Calculated properties

[r2SCAN meta-GGA] Ca2CrReO6 (Fm-3m, No. 225): energy of formation = -2.53 eV/atom
[r2SCAN meta-GGA] high-temperature Na2Ti3Cl8: volume = 23.8 Å³/atom; vs measured: volume 24.20 Å³/atom (diffraction)
[r2SCAN meta-GGA] K2CrH2O (Immm, No. 71): density = 2.44 g/cm³, cohesive energy = 2.89 eV/atom
[r2SCAN meta-GGA] Rb2B2S3O13 (C2): net moment = 0.00 μB/atom
[DFT (PBE)] CrSbSe3 (Pnma, No. 62): energy of formation = -0.40 eV/atom
[r2SCAN meta-GGA] SrMnCuAs2 (I-4m2): largest atomic moment = 3.80 μB, magnetisation = 0.45 T, size of the spin polarisation at Fermi level = 100 %, lead of parallel spins over the best other order = 80.7 meV per magnetic atom
[r2SCAN meta-GGA] UPt (Cmcm, No. 63): net moment = 0.00 μB/atom; vs measured: saturation moment per atom 0.1 μB (CrB type, approximate, magnetization)
[derived from the RPA on formation and cohesion (on PBEsol's orbitals)] L12 LaPb3 (Pm-3m, No. 221): formation energy of a compound per Pb atom by the RPA = -0.66 eV
[r2SCAN+U] Ba2FeO4 (P21/c, No. 14): volume = 17.0 Å³/atom
[r2SCAN meta-GGA] LuTi2Se4 (C2/m, No. 12): density = 6.26 g/cm³, energy above competing phases = 56 meV/atom, cohesive energy = 4.96 eV/atom, states at Fermi level = 0.26 per eV per atom
[the learned potential PET-MAD (on structures that it relaxed and DFT didn't)] LiTlCl2 (I4/mcm, No. 140), ion: Li, by: vacancy: migration barrier for Li by vacancies, by a learned potential = 0.39 eV, migration barrier for Li by vacancies in all three directions, by a learned potential = 1.03 eV
[an optimally tuned hybrid (PBE-based)] LaSeBr (P21/c, No. 14): tuned share of exact exchange at short range = 33.6 %, spread of the Wannier function that it's tuned on = 2.78 Å²
[DFT (PBE)] Mn2SeS (R-3m, No. 166): volume = 18.1 Å³/atom
[DFT (PBE)] BaGaSiH (P3m1): computed least direct gap = 0.82 eV
[r2SCAN meta-GGA] CuScCl4 (Cmcm, No. 63): net moment = 0.00 μB/atom
[RPBE against the same mixture] TaNbS2Cl6 (P-1, No. 2), compare: mixture: energy in RPBE above the mixture of its competing phases = 21 meV per atom